DSH run on HfSnO4 (space group Pmn21) finished: calculated band gap Eg = 3.5 eV
r2SCAN meta-GGA run on BaMg2P2 (space group Fddd) finished: calculated band gap Eg = 1.3 eV
HSE06 hybrid DFT run on Ru3WO8 (space group Immm) (remark: doubtful) finished: calculated band gap Eg = 0.5 eV
DFT (PBEsol) run on YPdAl2 (space group Cmcm) finished: calculated band gap Eg = 0.0 eV
HSE06 hybrid DFT run on BaSrAu4 (space group P6/mmm) finished: calculated band gap Eg = 0.0 eV
HSE06 hybrid DFT run on Ba2LaNbO6 (space group I4/m), [100] axis strained uniaxially by -0.8% finished: calculated band gap Eg = 4.6 eV
mBJ run on GaAl2As2Sb (space group I-4m2), at 1.5 GPa finished: calculated band gap Eg = 1.7 eV
DFT (PBEsol) run on ScAlN2 (space group P4/mmm), biaxial ε∥ = +2.4%, (001) plane finished: calculated band gap Eg = 0.6 eV
DD-RSH-CAM+SOC run on SbNTe (space group P21/c), biaxial ε∥ = +3%, (001) plane finished: calculated band gap Eg = 1.2 eV
M08-SO run on CdZnIn4O8 (space group R3m) finished: calculated band gap Eg = 4.8 eV
HSE06 hybrid DFT run on Ca2InSbO6 (space group C2/m), biaxial ε∥ = -1.6%, (100) plane finished: calculated band gap Eg = 4.0 eV; vs measured: unstrained Ca2InSbO6 (P21/c): band gap 4.5 eV (powder, diffuse reflectance)
HSE06 hybrid DFT run on Zn2SbBr (space group P-4m2) finished: calculated band gap Eg = 1.7 eV
r²SCAN+D3(BJ) run on Ga2Te3 (space group C2/m) finished: calculated band gap Eg = 0.4 eV; vs measured: Ga2Te3 (F-43m): band gap 1.1 eV (298 K)
HSE06+D3(BJ) run on SiSSe (space group Cmmm), P = 8 GPa finished: calculated band gap Eg = 2.0 eV
r²SCANh run on BeHgS2 (space group Pmc21) finished: calculated band gap Eg = 2.1 eV
HSE06 hybrid DFT run on Y3RhAl3Sn2 (space group P-62m) finished: calculated band gap Eg = 0.0 eV
DFT-LDA run on CaRh2GaGe (space group I4mm) finished: calculated band gap Eg = 0.0 eV
DD-RSH-CAM run on CdTa2O6 (space group Imm2) finished: calculated band gap Eg = 5.2 eV
HSE12s run on Sr2AgAuCu2Si4 (space group C222) finished: calculated band gap Eg = 0.0 eV
r²SCANh run on Na3Ta2NbO9 (space group Cmmm) finished: calculated band gap Eg = 3.3 eV
DFT-LDA run on Sc2InGaO6 (space group P-3m1), P = 3 GPa finished: calculated band gap Eg = 2.2 eV
HISS run on W2CuPd3 (space group Pmm2), on the lattice of W2PtPd3 finished: calculated band gap Eg = 0.0 eV
GW (G₀W₀@PBE) run on Sr2TlIO6 (space group R3) finished: calculated band gap Eg = 4.1 eV
HSE06 hybrid DFT run on RuNi3Si8 (space group Pm-3m) finished: calculated band gap Eg = 0.0 eV
HSE06 hybrid DFT run on Zr2Ti2BiSb (space group I4mm) finished: calculated band gap Eg = 0.0 eV
DFT-LDA run on ZnN2F2 (space group C2/m) finished: calculated band gap Eg = 4.8 eV
HSE06 hybrid DFT run on TiTaNb2 (space group F-43m), at the lattice parameters of TiTaW2 finished: calculated band gap Eg = 0.0 eV
PBEsol+DMFT run on Ti3Co2Cu (space group P4/mmm), +1.5% biaxial strain in the (001) plane finished: calculated band gap Eg = 0.0 eV
HSE06@PBE run on SbAsO4 (space group I41/a) finished: calculated band gap Eg = 3.2 eV
GW (G₀W₀@r²SCAN) run on ScGaAlN3 (space group Imm2), at 5 GPa finished: calculated band gap Eg = 3.1 eV
HSE12s run on Li2MgCd (space group Fm-3m) finished: calculated band gap Eg = 0.0 eV
DSH run on GaB4P4Sb (space group I-4) finished: calculated band gap Eg = 1.7 eV